Calculated properties

LiNbO3-type MgTiO3 in R3c, +2% biaxial strain in the (0001) plane
functional: DFT (r2SCAN)
mean atomic volume: 10 Å^3/atom
observed: unstrained MgTiO3 (R-3): volume 10.26 Å³/atom (diffraction)

BaMgSn2O6 in R3
functional: DFT (r2SCAN)
mean atomic volume: 13 Å^3/atom

Fe2NiPb in P4/mmm, no. 123
functional: PET-OMat-S (machine-learned potential)
mean atomic volume: 14 Å^3/atom

Fe2NiPd in P4/mmm, no. 123
functional: SevenNet-0 (machine-learned potential)
mean atomic volume: 12 Å^3/atom

Ca2AuO2Cl in R-3m
functional: DFT-LDA
mean atomic volume: 18 Å^3/atom

ZrW2Se4Te2 in P3m1, no. 156
functional: rVV10
mean atomic volume: 24 Å^3/atom

NbNi2Si3 in R3m, no. 160
functional: DFT (r2SCAN)
mean atomic volume: 14 Å^3/atom

laitakarite (Bi4Se3) in R-3m
functional: SCAN+rVV10
mean atomic volume: 30 Å^3/atom
observed: volume 30.08 Å³/atom (diffraction)

FeS in P-6m2
functional: SevenNet-l3i5 (machine-learned potential)
remark: not the ground state
mean atomic volume: 12 Å^3/atom
observed: FeS (P-62c): volume 15.10 Å³/atom (diffraction)

SiSSe in P21/c, no. 14, -2% uniaxial strain along [001]
functional: DFT-LDA
mean atomic volume: 23 Å^3/atom

GdAgSe2 in I41md, no. 109, at 1.5 GPa
functional: DFT (r2SCAN)
mean atomic volume: 24 Å^3/atom

GeSSe in Pm, no. 6
functional: rev-vdW-DF2
mean atomic volume: 21 Å^3/atom

Ba4ZrTaRu2O12 in R-3m, no. 166, +0.5% biaxial strain in the (0001) plane
functional: DFT (r2SCAN)
mean atomic volume: 14 Å^3/atom

Cs2PoI6 in Fm-3m, no. 225, +1.5% biaxial strain in the (110) plane
functional: r2SCAN+D3(BJ)
mean atomic volume: 47 Å^3/atom
observed: unstrained Cs2PoI6 (Fm-3m): volume 45.52 Å³/atom (diffraction)

ScAlPAs in Cm
functional: PET-OMat-S+D3(BJ) (machine-learned potential)
mean atomic volume: 20 Å^3/atom

KNa3I4 in Cmmm, no. 65
functional: SevenNet-0 (machine-learned potential)
mean atomic volume: 37 Å^3/atom

KSmS2 in R-3m, no. 166
functional: MACE-MPA-0 (machine-learned potential)
mean atomic volume: 28 Å^3/atom
observed: volume 26.78 Å³/atom (293 K, diffraction)

Zr4Ni5Au3Sn4 in P-43m, no. 215
functional: r2SCAN+rVV10
mean atomic volume: 17 Å^3/atom

W2Ag in Fmmm, no. 69
functional: DFT (r2SCAN)
mean atomic volume: 16 Å^3/atom

VWO4 in Pmc21, no. 26
functional: DFT (r2SCAN)
mean atomic volume: 12 Å^3/atom

AgTlO2 in R-3m, no. 166
functional: r2SCAN+D3(BJ)
mean atomic volume: 16 Å^3/atom

YMn2Co2 in I4/mmm, no. 139, +1% biaxial strain in the (110) plane
functional: MACE-MPA-0 (machine-learned potential)
mean atomic volume: 16 Å^3/atom

ZrIr7 in Fm-3m
functional: DFT (r2SCAN)
mean atomic volume: 15 Å^3/atom

La2OsRhSi4 in Amm2, no. 38
functional: DFT (r2SCAN)
mean atomic volume: 19 Å^3/atom